Calculations on galena (PbS) with LDA (VWN)+SOC (remark: doubtful: the gap is so narrow that the bands may be crossed or inverted) yield a calculated bandgap of 0.12 eV. Experimentally, PbS (Fm-3m) has a band gap of 0.4 eV (298 K). With r²SCAN, we obtain for ThGeO4 in I41/a (+1.5% biaxial strain in the (001) plane) a lowest zone-center optical phonon frequency (negative if imaginary) of 112.3 cm⁻¹, an average electronic part of the relative permittivity of 4.130, a direction-averaged n(0) of 2.032 and an optical anisotropy Δn (ne − no) of -0.010. In experiments on unstrained ThGeO4 (I41/amd), the refractive index is 1.954 (at 589 nm, along c, polarizing microscope).